First-principles data

Ga₂PdTb [No. 63] by DFT (r2SCAN) => volume-normalised absorption cross-section of a small spherical particle in water over 400–700 nm 17 μm²/μm³, volume-normalised absorption cross-section of a small spherical particle in water over 700–1350 nm 5.6 μm²/μm³
Sr2RhSi3 [Fmmm] by DFT (r2SCAN) => mean Bader atomic volume of strontium 19.2 Å^3, mean Bader atomic volume of rhodium 27.6 Å^3, mean Bader atomic volume of silicon 24.1 Å^3
Zr4IrSi [P4/mcc] by DFT (r2SCAN) => electric field gradient V_zz at Zr 6.82 ×10²¹ V/m², EFG asymmetry (Zr) 0.71, absolute value of the nuclear quadrupole coupling constant of zirconium 29.0 MHz, max. NQR freq. (Zr) 8.06 MHz, electric field gradient V_zz at Si 4.78 ×10²¹ V/m², EFG asymmetry (Si) 0.00
MnNiV₆ [No. 200] by r2SCAN + SOC => orbital contribution to the V magnetic moment with spins oriented along the a axis -0.004 Bohr magnetons, orbital contribution to the Mn magnetic moment with spins oriented along the a axis 0.003 Bohr magnetons, orbital contribution to the Ni magnetic moment with spins oriented along the a axis 0.004 Bohr magnetons
Br₂N₃S₂V [No. 2] by r2SCAN+rVV10 => hole effective mass m_h* at 6° from [010] 1.6 mₑ, hole mass along an axis tilted 17° from [101̄] 3.2 mₑ, hole mass along an axis tilted 19° from [101] 6.7 mₑ
Cl₆HgNaY [No. 163] by r2SCAN+rVV10 => ⟨q_Bader⟩(Na) 0.89 e, ⟨q_Bader⟩(Y) 2.19 e, ⟨q_Bader⟩(Hg) 0.97 e, ⟨q_Bader⟩(Cl) -0.68 e
B₃GdLi₆O₉ [No. 14] by DFT (r2SCAN) => V/N 10.0 Å³/atom [experimental value: volume 10.13 Å³/atom (diffraction)]
LaMg2Ni2 [C2/m] by DFT (r2SCAN) => rigidity modulus 24.8 GPa, E-modulus 65.4 GPa, Poisson's ratio 0.32, ρ_calc 4.97 g/cm3, modulus of hydrostatic compression 59.6 GPa, A^U 1.3
AgIn₂La₈ [No. 71] by DFT (r2SCAN) => Re(ε) at 633 nm -9.0, imaginary permittivity ε″ at 633 nm 23
AlSnTi₄ [No. 12] by DFT (r2SCAN) => interband ε_2 at 0.5 eV 35, interband ε_2 at 0.75 eV 32, interband ε_2 at 1 eV 34, interband ε_2 at 1.25 eV 32, interband ε_2 at 1.5 eV 26, interband ε_2 at 2 eV 23
F₅MoOTl₂ [No. 107] by r2SCAN+U+rVV10 => formation energy from the elements -2.30 eV/atom
CoLa₂O₁₂Sr₂W₂ [No. 166] by r2SCAN+U => lanthanum 5d occupation number per atom 1.1, barycentre of the filled part of the La 5d band referenced to the valence band edge E_v -3.90 eV, lanthanum 4f occupation number per atom 0.2, barycentre of the filled part of the La 4f band referenced to the valence band edge E_v -2.77 eV, cobalt 3d occupation number per atom 7.1, barycentre of the filled part of the Co 3d band referenced to the valence band edge E_v -2.60 eV
HLuPb [No. 187] by DFT (r2SCAN) => unscreened Drude plasma energy 5.50 eV, minimum unscreened ħω_p over polarizations 2.56 eV, lowest bulk plasmon energy 9.28 eV, interband transition threshold 1.14 eV, absorptance averaged over the solar spectrum in the opaque limit 46 %, visible light transmission (VLT) through a 10 nm film 22 %
IrTe₆Ti₃ [No. 148] by DFT (r2SCAN) => tellurium 5p occupation number per atom 4.3, centre of gravity of the occupied Te 5p states with respect to the Fermi energy -3.58 eV
F₆Fr₂MoRb [No. 225] by r2SCAN+U => total magnetic moment per atom 0.30 μ_B/atom
RhIrAsO6 [P-31c] by hybrid DFT (HSE06) => largest unsigned sphere-projected magnetic moment among iridium sites 0.48 Bohr magnetons
CoCrNiO₄ [No. 91] by r2SCAN+U => mean Bader atomic volume of nickel 8.2 Å^3, mean Bader atomic volume of cobalt 9.8 Å^3, mean Bader atomic volume of chromium 7.3 Å^3, mean Bader atomic volume of oxygen 11.3 Å^3
Si₂Ta₃ [No. 127] by DFT (r2SCAN) => V/N 15.6 Å³/atom
F₄NiRh [No. 2] by r2SCAN+U => formation energy from the elements -1.82 eV/atom
PtSeSn [No. 29] by DFT (r2SCAN) => K/G 1.89, longitudinal sound velocity v_L 4.38 km s⁻¹, v_t 2.44 km s⁻¹, average sound velocity 2.72 km s⁻¹, Debye temperature 293 K, κ_min 0.68 W/mK
TiGaAl2 [I4/mmm] by DFT (r2SCAN) => interband ε_2 at 3 eV 23, interband ε_2 at 5 eV 19
GaPd₁₄Sn [No. 123] by DFT (r2SCAN) => tin 5s occupation number per atom 1.3, centre of gravity of the occupied Sn 5s states with respect to the Fermi energy -8.32 eV, tin 5p occupation number per atom 2.4, centre of gravity of the occupied Sn 5p states with respect to the Fermi energy -4.38 eV
C7H2BrCl2N [P21/c] by r2SCAN+rVV10 shifted to the HSE06 gap => refractive index at 589 nm in a direction 9° from the a axis 1.67, refractive index along the b axis at 589 nm 1.96, n (λ = 589 nm, E nearly ⊥ ab) 2.19
Na₃NdTe₆Tm₂ [No. 12] by r2SCAN+rVV10 => VB1–VB2 splitting 0.00 eV